the Hf-Fe-Zn compound Hf6Fe5Zn [Immm] was studied in r2SCAN, where its principal EFG component Vzz at the Zn site equals -0.66 ×10²¹ V/m², its η of the EFG at Zn equals 0.43, its magnitude of the Zn quadrupole coupling constant equals 1.93 MHz and its highest Zn NQR frequency equals 0.561 MHz.

Experimentally, LaF3 (P-3c1) has a field gradient asymmetry of 0.82 (for La, by nuclear magnetic resonance, on a powder) and a quadrupole coupling of 15.9 MHz (for La, for ¹³⁹La, by nuclear magnetic resonance, on a powder). Within r2SCAN, LaF3 (lanthanum fluoride) [P63cm] is found to have a principal EFG component Vzz at the La site of 4.25 ×10²¹ V/m², a η of the EFG at La of 0.91, a magnitude of the La quadrupole coupling constant of 21.2 MHz and a highest La NQR frequency of 4.13 MHz.